VCo3Al2 (P4/mmm) (on the lattice of VCo3Ga2) was studied in DFT (PBEsol), where its frequency of the lowest Γ-point optical mode (negative values denote imaginary frequencies) equals 138.5 cm^-1. Within DFT (PBEsol), Ge4S6SeTe (#160) is found to have a formation energy from the elements of -0.19 eV atom⁻¹. Within r2SCAN meta-GGA, Rb3K3Hg3Te2Se (#44) (at 3 GPa) is found to have a V/N of 31.8 A^3/atom. HfTaPt4 (Pmmm) was studied in PET-OMat-S (machine-learned potential), where its bulk modulus B_0 equals 215 GPa. SrHfPt2 (#123) was studied in DFT-LDA, where its frequency of the lowest Γ-point optical mode (negative values denote imaginary frequencies) equals 79.89 cm^-1. Within SevenNet-0 (machine-learned potential), Ca2TaNO3 (#63) (remark: without LO-TO splitting) is found to have a highest Γ-point phonon frequency of 869 cm^-1. Sn3SiGe4 (#8) was studied in PET-OMat-S (machine-learned potential) (remark: without LO-TO splitting), where its highest Γ-point phonon frequency equals 320 cm^-1. B4AlSb3As2 (#44) was studied in r²SCAN+rVV10, where its N(E) within ~0.2 eV of E_F equals 0.065 states/eV per atom. Within HSE06 hybrid DFT, Hf2Ge (#140) (+1% [110] uniaxial strain, lateral dimensions fixed) is found to have a calculated bandgap of 0.00 eV. When unstrained Hf2Ge (I4/mcm) is measured, the band gap is 0 eV (metallic, no gap). Within DFT (PBEsol), Au2ZnSiS2Te2 (#5) (remark: doubtful) is found to have an average electronic part of the relative permittivity of 10.37 and a zero-frequency electronic refractive index (directional average) of 3.219. Within PET-OMat-S (machine-learned potential), MgV2O6 (#12) is found to have a frequency of the lowest Γ-point optical mode (negative values denote imaginary frequencies) of 91.69 cm^-1. LaSbS2F2 (#31) ((001) biaxial strain, ε = +2.25%) was studied in TASK, where its calculated E_g^dir equals 2.574 eV. Zn6Te5O (#6) was studied in SevenNet-0 (machine-learned potential), where its V/N equals 26.6 A^3/atom. Within PBE0, Ga6ScAlO12 (#148) is found to have a calculated bandgap of 5.45 eV. Within r2SCAN meta-GGA, ZrO2 (#12) is found to have a V/N of 14.9 A^3/atom. When ZrO2 (P21/c) is measured, the volume is 11.88 Å³/atom (diffraction). Co5IrNi3 (P31m) was studied in DFT (PBEsol) (remark: without LO-TO splitting), where its highest Γ-point phonon frequency equals 285 cm^-1. Ca3GeN3 (#148) was studied in r2SCAN meta-GGA (remark: without LO-TO splitting), where its highest Γ-point phonon frequency equals 653 cm^-1. Within DFT (PBEsol), CaGa2SiN4 (#121) is found to have a θ_D from the mean sound velocity of 564.6 K. Within DFT-LDA, RuAgO3 (#47) is found to have a N(E) within ~0.2 eV of E_F of 0.612 states/eV per atom. Within HSE06 hybrid DFT, CaIn2S3O (Cm) (on the lattice of CaBi2S3O) is found to have a calculated E_g^dir of 2.325 eV. SrNiSn2Ge (#107) was studied in MACE-MPA-0 (machine-learned potential), where its V/N equals 23.4 A^3/atom. MgLaAlPb2 (#156) was studied in HSE06 hybrid DFT, where its N(E) within ~0.2 eV of E_F equals 0.125 states/eV per atom. ScAlO3 (#11) ((100) biaxial strain, ε = -1.5%) was studied in r2SCAN meta-GGA, where its static k value equals 9.5. layered perovskite Sr2Nb2O7 (#36) was studied in DFT (PBEsol), where its V/N equals 13.7 A^3/atom. In experiments on Sr2Nb2O7 (Cmc21), the volume is 13.58 Å³/atom (diffraction).